Computed values

Sn3PO4F3 (R3) by SevenNet-l3i5 (machine-learned potential) => V/N 19 Å³ per atom; vs lab value: volume = 17.34 Å³/atom (diffraction)